Computed values

Formula, Space group, Functional, Remark, Result, lab value
Li8Ta2O5F4, P2/m, r2SCAN+rVV10, -, total magnetic moment per atom 0.00 μ_B/atom, -
triclinic La₂O₉Zr₃, P1̄, r2SCAN, -, formation energy -3.76 eV atom⁻¹, -
Mo2Tc3Au3Zn4, P4/mmm, "a learned potential, harmonic, on a structure that the potential relaxed and DFT didn't", -, "lowest Γ-point optical phonon frequency from a machine-learned potential (negative if imaginary) 43 cm⁻¹; MLIP highest zone-center phonon frequency without the non-analytical correction 260 cm⁻¹; lowest vibrational wavenumber among modes that double the unit cell (machine-learned force field, negative when imaginary) 10 cm⁻¹; largest imaginary phonon frequency from a machine-learning potential (given as negative, 0 if none) 0 cm⁻¹; phonon ω_max (MLIP) 280 cm⁻¹; MLIP-predicted mean phonon wavenumber 146 cm⁻¹", -
rhombohedral LiS₂Sc, R3̄m, r2SCAN, -, total magnetic moment per atom 0.00 μ_B/atom, -
La2IrI2, P-3m1, r2SCAN+rVV10, -, V/N 34.6 A^3/atom, -
orthorhombic beryllium imide, Pmn2₁, r2SCAN+rVV10, -, total magnetic moment per atom 0.00 μ_B/atom, -
LuPaO4, R-3m, DD-r2SCANH with spin-orbit coupling, -, calculated energy band gap 5.22 eV, -
PdAu, I41/amd, r2SCAN, -, bulk resistivity at room temperature 3.6 μΩ-cm, "PdAu (alloy, Fm-3m): resistivity = 23.53 μΩ cm (293 K, recommended value from a critical evaluation of measurements)"
ScMoC2, P63/mmc, anisotropic Eliashberg theory in r2SCAN, -, "T_c (anisotropic Eliashberg, r2SCAN) 48.9 K", -
triclinic H₃NO₃W, P1, r2SCAN+rVV10, -, V/N 9.7 A^3/atom, -
hexagonal B₂Co₃Dy, P6/mmm, r2SCAN, -, compression modulus 214 GPa, -
B2 BeCu, -, r2SCAN+rVV10, -, energy width ΔE of the transparent range above the lowest plasmon resonance 0.00 eV; bandwidth of hyperbolic dispersion 0.00 eV; chroma 9; CIELAB L* 98; CIELAB red–green component -3; b* 9, -
ThOsP, P4/nmm, r2SCAN, -, maximum local magnetic moment 0.29 Bohr magnetons; magnetic polarization J 0.18 T; Fermi-level spin polarization magnitude 27 %; E(lowest non-FM order) − E(FM) 14.8 meV per magnetic atom, -
tetragonal Ba₃H₂Ni₄P₄, I4/mmm, r2SCAN, -, "majority-minus-minority spin polarisation of the current 0.0 %; minimum plasma frequency over all directions 1.13 eV; maximum plasma frequency over all directions 3.34 eV; resistivity–mean free path product 23.5 10⁻¹⁶ Ω m²; ρ × λ (best axis) 16.6 10⁻¹⁶ Ω m²; resistivity × electron MFP, worst axis 132.5 10⁻¹⁶ Ω m²", -
tetragonal CdHg₂Se, P4/mmm, r2SCAN+rVV10, -, bandwidth of hyperbolic dispersion 0.22 eV; chroma 6; CIELAB L* 77; CIELAB red–green component 1; b* 6; lowest principal plasma energy 1.82 eV, -
trigonal Al₂Si₂Y, P3̄m1, r2SCAN, -, ρ 3.31 g/cm3; E_hull (compound itself excluded from the hull) -14 meV atom⁻¹; total DOS at the Fermi energy 0.31 per eV per atom, -
tetragonal In₂LiTi, P4/mmm, r2SCAN, the magnetic order is undecided, total magnetic moment per atom 0.11 μ_B/atom, -
Sr4Mg3Hg, Im-3m, r2SCAN, -, V/N 35.2 A^3/atom, -
SrCdBiSb, I4/mmm, r2SCAN+rVV10, -, V/N 30.3 A^3/atom, -
AgPt(CN)3, Cc, TASK, -, calculated difference between the minimum direct gap and the fundamental gap with the TASK functional 0.00 eV, -
tetragonal BeNi₂P₂, P4̄m2, r2SCAN, -, formation energy -0.21 eV atom⁻¹, -
monoclinic CsH₃Li₂O₃, P2₁/m, r2SCAN, -, total (electronic + ionic) dielectric constant 7.9, -
orthorhombic sodium tetrachlorogallate, P2₁2₁2₁, r2SCAN+rVV10, -, formation energy -1.69 eV atom⁻¹, -
tetragonal ClCsI, I4/mmm, r2SCAN+rVV10, -, ρ 3.74 g/cm3; E_hull (compound itself excluded from the hull) 16 meV atom⁻¹; cohesive energy per atom 2.73 eV atom⁻¹, -